Calculated properties

r2SCAN meta-GGA run on orthorhombic LaZn10Al2 [Fmmm] finished: volume per atom = 16.1 Å³/atom
r²SCAN+rVV10 run on cubic LiZr4Rh4Cu3Sn4 [P-43m] finished: volume per atom = 16.6 Å³/atom
r²SCANh run on SnWO4 [P213] finished: volume per atom = 16.6 Å³/atom; vs measured: SnWO4 (Pnna): volume = 13.65 Å³/atom (diffraction)
r2SCAN meta-GGA run on Pa2U2C3 [C2/m] finished: volume per atom = 17.3 Å³/atom
r2SCAN meta-GGA run on hexagonal Tc4Os4CN [P-6m2] finished: volume per atom = 12.3 Å³/atom
r²SCAN+rVV10 run on chalcopyrite CuGaTe2 [I-42d] finished: volume per atom = 26.9 Å³/atom
r2SCAN meta-GGA run on tetragonal CsZnAl2As3 [P42/mmc] finished: volume per atom = 25.2 Å³/atom
r²SCAN+rVV10 run on triclinic CuAuAsP3 [P-1] finished: volume per atom = 17.8 Å³/atom
r2SCAN meta-GGA run on rhombohedral Y4CON2 [R-3m] finished: volume per atom = 15.2 Å³/atom
r²SCAN+U run on orthorhombic CsCuO [Cmcm] finished: volume per atom = 25.9 Å³/atom; vs measured: volume = 25.60 Å³/atom (diffraction)
HSE06 hybrid DFT run on orthorhombic CaTa3ON5 [Iba2] finished: volume per atom = 12.3 Å³/atom
r²SCAN+U run on double perovskite Tl2NiMnO6 finished: volume per atom = 11.0 Å³/atom
vdW-DF-cx run on trigonal Hf2SeS2 [P3m1] finished: volume per atom = 20.7 Å³/atom
r2SCAN meta-GGA run on cubic Gd2Ni2O7 [Fd-3m] finished: volume per atom = 11.1 Å³/atom
r²SCAN+U run on rhombohedral Cs5Tl3Ni8Cr12O48 [R3] finished: volume per atom = 14.7 Å³/atom
r2SCAN meta-GGA run on tetragonal Ce2O2Te [I4/mmm] finished: volume per atom = 21.6 Å³/atom; vs measured: volume = 21.57 Å³/atom (diffraction)
HSE06 hybrid DFT run on orthorhombic TiGe7O16 [Fmmm] finished: volume per atom = 9.4 Å³/atom
r2SCAN meta-GGA run on GaAlI4 [Pnna] finished: volume per atom = 42.0 Å³/atom
r2SCAN meta-GGA run on rhombohedral MnNi4Ga3 [R-3m] finished: volume per atom = 12.0 Å³/atom
r2SCAN meta-GGA run on Ba5Tl3 [P63/mcm] finished: volume per atom = 46.1 Å³/atom
r²SCANh run on monoclinic BiTaO4 [C2/c] finished: volume per atom = 13.1 Å³/atom; vs measured: BiTaO4 (Pnna): volume = 13.72 Å³/atom (diffraction)
r2SCAN meta-GGA run on orthorhombic TcRu [Pmma] finished: volume per atom = 13.8 Å³/atom
DFT (PBEsol) run on Pd2Si [P-62m] finished: volume per atom = 13.9 Å³/atom; vs measured: volume = 13.94 Å³/atom (diffraction)
r²SCAN+D4 run on orthorhombic Li2Ge2S5 [Pmm2] finished: volume per atom = 20.3 Å³/atom